Computed values

[DFT-r2SCAN] paramontroseite vanadium dioxide, ε_biax = -0.8% in the (010) plane: volume per atom = 10.4 Å3/atom; vs lab value: unstrained VO2 (Pnma): volume 11.21 Å³/atom (diffraction)
[rev-vdW-DF2] H3CdSI3 (space group P1): calculated VBM–CBM gap = 2.02 eV
[PBEsol+DMFT] PtMoSe3Te (space group Cm), under 1.5 GPa pressure: long-time d-shell moment in the paramagnet (maximum over sites) = 0.331 μ_B, maximum equal-time d-shell moment = 1.831 μ_B, effective mass enhancement = 1.151
[optB88-vdW] Cu2GeSe3 (space group Fdd2), at 2 GPa: D(E) averaged from about 0.4 eV below to about 0.4 eV above EF = 0.154 states/eV per atom
[rev-vdW-DF2] HfSn3S6Se2 (space group P3m1): median energy of optical excitations = 4.267 eV
[DFT-r2SCAN] Mn8VW3 (space group P3m1), ε_biax = +1.2% in the (0001) plane: D(E) averaged from about 0.4 eV below to about 0.4 eV above EF = 1.300 states/eV per atom, strain energy Es = 5.153 meV per atom, mean in-plane normal stress in the tension-positive convention = 5.928 GPa
[B3PW91] TiCdN2 (space group Pna2_1): calculated Eg^dir = 3.935 eV
[DFT-HSE06] half-Heusler TiNiGe (space group F-43m), +2.4% uniaxial strain along [111]: volume per atom = 14.9 Å3/atom